Calculated properties

Compound	Space group	System	Method	Remark	Result	lab value
GeNi6Si	P4/mmm, tetragonal	-1% [001] uniaxial strain	DFT-PBE	doubtful	electronic DOS in a window of about ±0.2 eV centered on the Fermi energy 0.487 states/eV per atom	-
nickel (Ni)	I4/mmm, tetragonal	-	DFT-PBE	-	cell volume per atom 10.9 Å3/atom	Ni (Fm-3m): volume = 10.94 Å³/atom (diffraction)
high tridymite (silica)	-	+1.6% [0001] uniaxial strain	PET-OMAD-S (machine-learned potential)	-	frequency of the lowest Γ-point optical mode (negative values denote imaginary frequencies) -85.55 cm-1	-
HfCoNiSi2	I-4m2	-	DFT-PBEsol	-	lattice parameter a 3.688 angstrom; unit-cell edge length c 9.630 angstrom; mass density 8.933 g/cm3; mean distance to the closest neighbouring atom 2.356 angstrom; minimum first-shell distance around Si 2.233 angstrom; longest Si–X distance (X = first-shell neighbor) 2.296 angstrom	-
GeSnTe2	R-3m, rhombohedral	(0001) plane strained biaxially by +2.4%	DFT-PBEsol	-	calculated energy gap 0.00 eV	-
O8SiSn2Zr	C2/m, monoclinic	-	GW (G₀W₀@PBE)	-	calculated energy gap 3.72 eV	-
zirconium silicate (ZrSiO4)	P2_12_12, orthorhombic	-	HSE06@PBE	-	calculated energy gap 5.08 eV	ZrSiO4 (I41/amd): band gap = 7.1 eV (estimate from synchrotron-excited luminescence spectra)
C3Ge2Pb	P3m1, trigonal	-	DFT (LDA)	-	electronic DOS in a window of about ±0.2 eV centered on the Fermi energy 0.166 states/eV per atom	-
Cd4MgSe2Te3	Imm2, orthorhombic	-	PET-OMAD-S (machine-learned potential)	-	bulk elastic modulus 43 GPa	-
Pb2ZrHfO6 (lead zirconium hafnium oxide)	Cm, monoclinic	constrained to the Pb2ZrTiO6 lattice	DFT-HSE06	-	calculated smallest direct gap 3.936 eV	-
BiSb3Se4Te2	-	sheet, ε_biax = -1.6% in plane	HSE06@PBE	-	E_vac − E_CBM 4.38 eV	-
BaSrZr2O6 (barium strontium zirconium oxide)	Fm-3m, cubic	-	DFT-PBEsol	-	mass density 5.811 g/cm3; mean distance to the closest neighbouring atom 2.252 angstrom; lattice parameter a 8.317 angstrom; Zr-site bond length averaged over the 6 nearest neighbours 2.079 angstrom	-
Al4AsIn4P4Sb3	R3m, rhombohedral	(0001) plane strained biaxially by -0.5%	PET-MAD-S 1.6 (machine-learned potential)	-	cell volume per atom 26.4 Å3/atom	-
BrClF2Pb2	P4mm, tetragonal	uniaxially strained by +3% along [100], zero transverse strain	DFT-r2SCAN	-	effective mass of electrons 0.47 m₀	-
zincblende boron phosphide	F-43m, cubic	-	rev-vdW-DF2	-	cell volume per atom 11.7 Å3/atom	volume = 11.68 Å³/atom (diffraction)
Pb2SeTe3Zn2	Pmmm, orthorhombic	-	DFT-PBE	-	electronic DOS in a window of about ±0.2 eV centered on the Fermi energy 0.294 states/eV per atom	-